Crystal; Symmetry; Case; Method; Average volume per atom [Å³ per atom]; measured
Zn2TiGeO6; R3; -; rigid-ion Morse (force field); 9.8; -
MgZn5O6; P-3m1; -; rigid-ion Morse (force field); 9.1; -
Nb2ReZn; P4/mmm; -; r2SCAN+rVV10; 16.0; -
Al2B3As3Sb2; Imm2; at 4 GPa; LDA; 17.6; -
Hf2MoIn; P4/mmm; -; PBEsol; 19.4; -
YRhCuSi2; I-4m2; -; LDA; 15.4; -
ScCu2Sn3; P6/mmm; -; r2SCAN+SOC; 21.6; -
AcLuTe3; Cmcm; -; OFR2; 33.3; -
HfW2VC4; I4/mmm; -; PET-MAD-S 1.6 (machine-learned potential); 10.4; -
wakefieldite (YVO4); -; at 6 GPa; PET-OMAD-S+D3(BJ) (machine-learned potential); 12.4; YVO4 (I41/amd) at ambient pressure: volume 13.28 Å³/atom (diffraction)
Ge6SiC; P3m1; +1.5% biaxial strain in the (0001) plane; PBEsol; 20.1; -
Sc2Pd3Pt; R-3m; -; r2SCAN; 17.2; -
L12 HfPt3; Pm-3m; -2.25% biaxial strain in the (001) plane; HSE06; 15.6; unstrained HfPt3 (P63/mmc): volume 15.83 Å³/atom (diffraction)
Mg2LaAs2; P-3m1; -; LDA; 22.9; -
Mg3Ca; Fm-3m; -; r2SCAN; 25.9; -
TaRu3; P63/mmc; -; LDA; 14.1; -
Ge3BiGaTe6; R3m; -; vdW-DF3-opt1; 28.2; -
CaScGe2; Amm2; -; TPSS; 21.7; -
ZrNi2Si2; I4/mmm; -2.25% biaxial strain in the (110) plane; PBEsol; 13.1; unstrained ZrNi2Si2 (I4/mmm): volume 13.61 Å³/atom (diffraction)
SrGa6; P4/mmm; -; optPBE-vdW; 22.1; -
ordered Ba0.5Sr0.5Al2; F-43m; -; r2SCAN; 24.6; -
ordered FrNaTe0.75Se0.25; I4mm; +3% uniaxial strain along [110]; HISS; 40.5; -
ordered CuIn0.5Ga0.5SeS; Fmm2; -; LDA; 20.8; -
CsIrS2; P-3m1; -; PBEsol; 22.1; -